1. NbCaBa$_2$O$_6$ (C2/m), uniaxial strain ∥ [100]: -4.5%: DFT-r2SCAN theoretical electronic band gap 0.00 eV
2. α-Zr (P63/mmc): DFT-HSE06 theoretical electronic band gap 0.00 eV [lab value: band gap 0 eV (hexagonal, a metal, no gap)]
3. B$_5$PAsSb$_3$ (R3m): DFT-r2SCAN theoretical electronic band gap 0.67 eV
4. ZnAgAuHf (Imm2): DFT-PBEsol theoretical electronic band gap 0.00 eV
5. InNiF6 (R-3): DFT-PBEsol theoretical electronic band gap 0.00 eV
6. Al$_6$NbTi (P4/mmm): vdW-DF3-opt1 theoretical electronic band gap 0.00 eV
7. AgAlO2 (P63/mmc): SCAN theoretical electronic band gap 1.84 eV [lab value: AgAlO2 (Pna21): band gap 2.83 eV]
8. CdCa$_2$IBr$_5$ (Cm), uniaxial strain ∥ [010]: +1.2%: HSE06+D3(BJ) theoretical electronic band gap 3.76 eV
9. KCsS (R-3m), constrained to the CsRbS lattice: DFT-r2SCAN theoretical electronic band gap 2.32 eV
10. Hf$_2$TiZrO$_8$ (Immm), constrained to the ZrTiGe$_2$O$_8$ lattice: DFT-HSE06 theoretical electronic band gap 4.62 eV
11. Ge$_2$SnN$_4$ (R3m): DFT-HSE06 theoretical electronic band gap 2.30 eV
12. Ir$_3$ScC (Pm-3m): DFT (LDA) theoretical electronic band gap 0.00 eV
13. orthorhombic Cu2CdTiS2Te2 (Fmm2), at 2 GPa: DFT-PBEsol (remark: doubtful: the gap is so narrow that the bands may be crossed or inverted) theoretical electronic band gap 0.09 eV
14. Ag$_3$SiF$_7$ (Cm): DFT-r2SCAN theoretical electronic band gap 1.50 eV
15. ZnCa$_3$O$_4$ (Cmmm), -2.4% strain along the [001] axis, no transverse cell relaxation: DFT-PBEsol theoretical electronic band gap 3.10 eV
16. TaKF$_6$ (Fm-3m): N12-SX theoretical electronic band gap 8.91 eV